Simulation summary

At the Stillinger-Weber (force field) level, zinc-blende ZnS (space group F-43m) (-0.8% uniaxial strain along [001]) shows a volume of 19.7 Å³ per atom. In experiments on unstrained ZnS (F-43m), the volume is 19.09 Å³/atom (diffraction). At the PBEsol level, a free-standing 2D crystal of ScSbSeTe$_2$ (-2.4% in-plane biaxial strain) (remark: without LO-TO splitting) shows a highest zone-center phonon frequency of 259 cm⁻¹. At the rev-vdW-DF2 level, L10 AuCu (space group P4/mmm) (+1% biaxial strain in the (001) plane) shows a volume of 14.8 Å³ per atom. As measured, unstrained AuCu (P4/mmm) has a volume of 14.39 Å³/atom (diffraction). According to SevenNet-l3i5 (machine-learned potential), MnFePt3Ni3 (space group P4mm) has an elastic constant C44 of 73.86 GPa, a Poisson's ratio (Hill average) of 0.379, a longitudinal speed of sound in a polycrystal of 5.137 km/s, a transverse speed of sound in a polycrystal of 2.269 km/s and an elastic Debye temperature of 322.5 K. At the PBEsol level, Hf$_2$GeSiO$_8$ (space group I$\bar{4}$) shows a mean electron effective mass of 1.19 electron masses. At the PET-OMat-S (machine-learned potential) level, CoFe$_8$Mn$_3$ (space group R32) (-0.75% uniaxial strain parallel to [1$\bar{1}$00]) shows an energy relative to the unstrained cell of 0.649 meV/atom and a uniaxial stress, positive in tension of -2.627 GPa. According to PBEsol, Al$_2$Co$_3$Mn$_3$N$_2$ (space group Pmmm) has a calculated band gap of 0.00 eV. At the SevenNet-l3i5 (machine-learned potential) level, WZrO$_4$ (space group Pc) shows a lowest optical phonon at the zone centre (negative if imaginary) of 87.58 cm⁻¹. At the PET-OMat-S (machine-learned potential) level, ZrTiSiGe (space group Pmm2) shows a volume of 17.2 Å³ per atom. At the HSE03 level, alpha-GeTe (space group R3m) (-1% biaxial strain in the (0001) plane) shows a calculated smallest direct gap of 0.607 eV. At the SevenNet-l3i5 (machine-learned potential) level, YAlO$_3$ (yttrium orthoaluminate) (space group I4/mcm) (remark: without LO-TO splitting) shows a highest zone-center phonon frequency of 744 cm⁻¹. According to r2SCAN, beta-manganese dioxide (space group P4$_2$/mnm) has a volume of 9.2 Å³ per atom. Experiment gives it a volume of 9.25 Å³/atom (diffraction).